NbMoSe4 in P-6m2 by optB88-vdW => average volume per atom 22.3 Å³ per atom
wurtzite InAs in P63mc, at 3 GPa by GGA-PBE => average volume per atom 27.9 Å³ per atom [measured: InAs (F-43m) at ambient pressure: volume = 27.79 Å³/atom (diffraction)]